Calculated properties

SrZrO3 (strontium zirconium oxide) (Cmcm), at 5 GPa; DFT-r2SCAN; cell volume per atom 13.6 Å³/atom [experiment: SrZrO3 (Pnma) at ambient pressure: volume = 13.79 Å³/atom (diffraction)]
NbV5C3 (niobium vanadium carbide) (P31m); DFT-HSE06; cell volume per atom 11.1 Å³/atom